First-principles data

| Formula | Space group | Case | measured | Method | Remark | Calculated band gap E_g [eV] |
|---|---|---|---|---|---|---|
| MgY₂SiO₆ | R-3, rhombohedral | - | - | hybrid DFT (HSE06) | - | 6.92 |
| Ta₅Nb₂ | R-3m, rhombohedral | - | - | DFT (r2SCAN) | - | 0.00 |
| ordered In₀.₆Al₀.₄P₀.₆Sb₀.₄ | R3m, rhombohedral | - | - | r2SCAN0 | - | 1.02 |
| InTe | P-3m1, trigonal | - | InTe (I4/mcm): band gap = 0.22 eV (polycrystal, optical absorption) | HSE06+D3 | - | 0.76 |
| Cs₂Cd₂SPo₂ | C2/m, monoclinic | uniaxial ε_[001] = +3%, ε_⊥ = 0 | - | DFT (LDA) | - | 0.90 |
| ordered Mg₀.₅Zn₀.₅SnAs₂ | I-4, tetragonal | - | - | MVS | - | 1.61 |
| ordered Si₀.₅Ge₀.₅C | P-4m2, tetragonal | - | - | DFT-PBEsol | - | 1.38 |
| ordered Nb₀.₅Ta₀.₅Ru₂ | Amm2, orthorhombic | - | - | DFT-PBEsol | - | 0.00 |
| CdAlAsS | R3m | - | - | SOGGA11-X | - | 3.88 |
| V4N2PAs | P-6m2 | - | - | hybrid DFT (HSE06) | - | 0.00 |
| Cs3Li2Br5 | Imm2 | - | - | r2SCANh+SOC | - | 5.60 |
| Rb₂ThAu₂S₄ | C2/m, monoclinic | - | - | DFT-PBEsol | doubtful: this method may have relaxed the cell to another structure than the given one | 0.66 |
| zinc-blende BeS | F-43m | +1.5% biaxial strain in the (001) plane | unstrained BeS (F-43m): band gap = 5.5 eV | DD-r2SCANH | - | 4.50 |
| SrCO₃ | R3m, rhombohedral | uniaxial ε_[1-100] = +2%, ε_⊥ = 0 | - | DFT (LDA) | - | 4.22 |
| 3R-CuInO₂ | - | - | - | LDA+U | - | 0.46 |
| Ba4In3Ga3Si2 | Imm2 | - | - | DFT (LDA) | - | 0.00 |
| ZrSe2I2 | C2/m | +2% biaxial strain in the (001) plane | - | DD-r2SCANH | - | 2.39 |
| Hf3ZrNb2N6 | P-6m2 | - | - | DFT (r2SCAN) | - | 0.00 |
| Rb₂GeAs₂ | Ibam, orthorhombic | - | - | GW (G0W0 from r2SCAN) | - | 1.89 |
| Sr₂Bi₂O₂S₃ | C2/m, monoclinic | - | - | RS-DDH | - | 2.23 |
| ordered Ga₀.₆₂₅In₀.₃₇₅Sb | P3m1, trigonal | - | - | hybrid DFT (HSE06) | - | 0.18 |
| Cd₃HgZn₂Te₆ | P3m1, trigonal | - | - | evGW0@PBEsol | - | 0.94 |
| AlInSi₂O₇ | C2, monoclinic | - | - | hybrid DFT (HSE06) | - | 5.52 |
| MgBiO₃ | R-3, rhombohedral | - | - | hybrid DFT (HSE06) | - | 2.01 |